DFT results

formula; space group; system; theory; remark; result; expt.
Hf4BC3; Pm-3m, #221; C_i⁰, pure-element reservoirs, 32-atom supercell; AM05; doubtful: it includes the strain energy of another functional's geometry; formation energy 0.5 eV; -
Zr3C2S; P63/mmc; -; DFT-PBEsol; -; density of states within about 0.4 eV of the Fermi level 0.208 states/eV per atom; -
ordered In0.75Al0.25P; I-42m, #121; Zn_In (site 1 of 2), substituted fraction x = 1/12; DFT-HSE06; -; "calculated widest gap near the Fermi level 2.034 eV; calculated gap between filled and empty levels 0.000 eV"; In0.75Al0.25P (alloy, P63mc): band gap = 2.05 eV (nanostructure, 300 K, cathodoluminescence)
VPt3S2Se6; -; Rh_Pt (site 3 of 3) in a sheet, Rh doping level: 16.7%; WC; -; "net spin moment of the cell 1 μB; largest spin moment on one atom 0.910 μB"; -